Simulation summary

| crystal | space group | case | theory | computed energy gap [eV] | observed |
|---|---|---|---|---|---|
| ClI₄Rb₅ (010) | Immm, No. 71 | 10.8 Å slab | WC | 4.07 | - |
| Au₁₂Nb₂NiZn | I4/mmm, No. 139 | - | optB88-vdW | 0.00 | - |
| Al₂C₂Ti₃W (112̄0) | P3m1, No. 156 | 4.5 Å slab | HSE03 | 0.00 | - |
| Cl₂Cs₂F₄Ti | C2/m, No. 12 | - | r²SCAN | 3.81 | - |
| RuSb (010) | Pnma, No. 62 | 7.6 Å slab | GGA-PBEsol | 0.00 | bulk RuSb (Pnma): band gap = 0 eV (a metal, no gap) |
| Ir₄RuY₅ (110) | P4/mmm, No. 123 | 7.2 Å slab | HSE | 0.00 | - |
| AsB₃PSb | Cm, No. 8 | - | MS1 | 1.04 | - |
| MgLaCuP2 | P3m1 | - | vdW-DF2 | 0.69 | - |